{"compound": "rock-salt lanthanum arsenide(110) slab", "system": "6.6 Å thick layer", "method": "PBE", "density of states within about 0.2 eV of the Fermi level [states/eV per atom]": 0.550}
{"compound": "delafossite AuAlO2", "space_group": "R-3m", "system": "fluorine at the oxygen position (FO), 1-in-14 replacement", "method": "PBE", "lattice constant a [Å]": 2.916, "lattice constant c [Å]": 19.06, "mean distance from the doped site to its 4 nearest neighbours [Å]": 2.127, "change in volume per atom [%]": 1.955}
{"compound": "orthorhombic TiNbGe2(100) slab", "space_group": "Cmmm", "system": "7.2 Å thick layer", "method": "PBEsol", "work function [eV]": 4.1}
{"compound": "GaAl3O6", "space_group": "R3", "system": "Pb substituting for Ga, 1 in 4", "method": "LDA", "theoretical widest gap near the Fermi level [eV]": 2.040, "theoretical gap between filled and empty levels [eV]": 0.108, "measured": "GaAl3O6 (alloy, R-3c): band gap 7.88 eV (film, XPS energy-loss onset)"}
{"compound": "orthorhombic PtPdSi2(010) slab", "space_group": "Pmc2_1", "system": "6.1 Å thick layer", "method": "PBE", "surface energy [J/m2]": 1.8}
{"compound": "MgZn4S5", "space_group": "R3m", "system": "(11-20) surface, 7.8 Å film", "method": "HSEsol", "electron affinity [eV]": 3.1}
{"compound": "tetragonal ZrTiCo2Sb2", "space_group": "P-4m2", "method": "PET-OMat-S (machine-learned potential)", "volume [Å³/atom]": 18}
{"compound": "tetragonal Ba3In2O6", "space_group": "I4/mmm", "method": "vdW-DF2", "remark": "doubtful: it includes the strain energy of another functional's geometry", "formation energy [eV/atom]": -2.4}